compound & space group & theory & elastic stiffness coefficient c$_{12}$ [GPa] & elastic stiffness coefficient c$_{44}$ [GPa] & largest local spin magnetic moment μ$_{spin}$ [μ_B] & Poisson's ratio (Voigt–Reuss–Hill average) & aggregate compressional wave velocity V$_{P}$ [km s⁻¹] & v$_{t}$ (polycrystal) [km s⁻¹] & expt. \\
\hline
face-centered cubic nickel & - & GGA-PBEsol & 185.2 & 151.8 & 0.659 & 0.294 & 6.349 & 3.430 & C12 = 154.9 GPa (fcc, 298 K), C44 = 124.7 GPa (single crystal, 293 K, adiabatic), ordered moment = 0.62 μB (for Ni, neutron scattering), Poisson's ratio = 0.31 (fcc), longitudinal speed of sound = 5700 m/s, or 5.7 km/s (293 K), transverse speed of sound = 3 km/s (polycrystal, 295 K) \\
Co & Fm-3m & DFT-LDA & 210.0 & 170.7 & 1.595 & 0.296 & 6.618 & 3.560 & C12 = 160 GPa (298 K), C44 = 92 GPa (298 K), Poisson's ratio = 0.337 (β (fcc), 298 K); Co (P63/mmc): longitudinal speed of sound = 5.73 km/s (polycrystal), transverse speed of sound = 3.04 km/s (polycrystal); Co (cubic close-packed (fcc), nanocrystalline, Fm-3m): ordered moment = 1.8 μB (film, 21.6 nm, for Co, 300 K, SQUID magnetometry) \\
bcc elemental iron & Im-3m, no. 229 & DFT-LDA & 199.5 & 152.1 & 2.029 & 0.297 & 6.844 & 3.677 & C12 = 135 GPa (single crystal, 293 K), C44 = 116 GPa (α (ferrite), single crystal), ordered moment = 2.22 μB (bcc, for Fe, polarised neutron diffraction), Poisson's ratio = 0.291 (isotropic-solid value), longitudinal speed of sound = 5.96 km/s (bulk (plate) velocity), transverse speed of sound = 3200 m/s, or 3.2 km/s \\